Calculated properties

At the HSE06@PBE level, SnGe3Se4 (Pm) (uniaxial strain ε = -1% along [100]) shows a computed Eg (direct) of 1.309 eV. At the DFT (PBE) level, Ta3VO10 (tantalum vanadium oxide) (Amm2) (+3% [001]/[100] shear strain) (remark: doubtful) shows an electron band mass of 1.84 m₀. According to TPSS, HfSi3C4 (P3m1) (lattice fixed to that of TiSi3C4) has a computed Eg (direct) of 1.157 eV. According to SCAN, a sheet of WAsBr (remark: doubtful) has an E_vac − E_CBM of 5.07 eV. At the DFT (PBE) level, intermetallic Ni4MnCu3 (I4/mmm) (+0.5% isotropic strain within the (001) plane) shows a net spin moment of 0.60 μB per atom. At the DFT (PBEsol) level, MoFeCuZn (P4mm) shows a near-Fermi-level density of states (DOS, window half-width ≈ 0.2 eV) of 0.610 states/eV per atom, a ⟨vF⟩ of 3.473 10⁵ m/s, an electron spin polarization in an energy window around EF of -34.91 % and a largest atomic spin magnetic moment of 2.412 μB. According to SevenNet-0 (machine-learned potential), NbMoN2 (P-6m2) (+2% biaxial strain in the (0001) plane) has an atomic volume of 11.0 Å³ per atom. At the PET-OMat-S (machine-learned potential) level, GeSi7 (Amm2) shows an atomic volume of 20.8 Å³ per atom. At the PET-OMAD-S (machine-learned potential) level, Mg3Sn3S5Se (P3m1) (remark: without LO-TO splitting) shows a highest Γ-point phonon frequency of 323 1/cm. According to CHGNet 0.3.0 (machine-learned potential), NiAlF5 (nickel aluminum fluoride) (C2/m) (-1.6% isotropic strain within the (001) plane) has an E(ε) − E(0) of 4.396 meV atom⁻¹ and a mean in-plane normal stress in the tension-positive convention of -4.009 GPa. At the SevenNet-l3i5 (machine-learned potential) level, CdSc2S4 (cadmium scandium sulfide) (I-4) shows a ΔEf of -1.34 eV per atom. According to DFT (PBEsol), Ta2NbSi6 (C222) has a longest Ta–neighbour distance in the first coordination sphere of 2.814 Å. According to DFT (PBE), intermetallic W2Co2CuAl3 (Pmmm) (-0.75% isotropic strain within the (100) plane) has a lattice parameter a of 3.679 Å, a unit-cell edge length b of 3.972 Å, a c lattice constant of 7.335 Å, a ρ of 9.762 g/cm3, an average nearest-neighbor distance of 2.578 Å and a shortest bond length from W to its first coordination sphere of 2.573 Å. According to DFT (LDA), AlGaS2Te (Imm2) has a mh* (harmonic average over directions) of 1.492 m₀. At the DFT (r2SCAN) level, tin diselenide (Fd-3m) (lattice fixed to that of SnS2) (remark: doubtful) shows a near-Fermi-level density of states (DOS, window half-width ≈ 0.4 eV) of 0.125 states/eV per atom. At the DFT (PBEsol) level, W3Mo3B2P2 (Amm2) shows a longest W–neighbour distance in the first coordination sphere of 3.071 Å. At the DFT (PBEsol) level, ReGa2 (P63/mmc) shows a ΔEf of 0.33 eV per atom. At the DFT (PBEsol) level, W4GaAlC2 (tungsten gallium aluminum carbide) (P-6m2) shows a ΔEf of -0.01 eV per atom. At the DFT (PBE) level, Ge3Si3N8 (P-6) shows a ΔEf of -0.60 eV per atom. According to GFN1-xTB (tight binding), GaAlAs2 (Cm) (-1.5% uniaxial strain along [100]) has an E(ε) − E(0) of 1.534 meV atom⁻¹ and a σ (uniaxial, tension positive) of -1.423 GPa. According to Tersoff (force field), 6H-silicon carbide (P6_3mc) (relaxed from P63mc) has an atomic volume of 9.8 Å³ per atom. In experiments on it, the volume is 10.36 Å³/atom (6-layer polytype, diffraction). According to HSE06@PBE, Ga2AlN3 (Cm) (-1.5% biaxial strain in the (001) plane) has a computed Eg (direct) of 4.007 eV. In the lab, Ga2AlN3 (alloy, P63mc) shows a band gap of 4.09 eV (film, photoluminescence peak). According to MACE-MPA-0 (machine-learned potential), GaAlSe3 (gallium aluminum selenide) (Cm) (remark: without LO-TO splitting) has a highest Γ-point phonon frequency of 364 1/cm. According to HSE06@PBE, Ba2LaNbO6 (C2/m) (+1.5% uniaxial strain along [001]) has a computed band gap of 4.95 eV.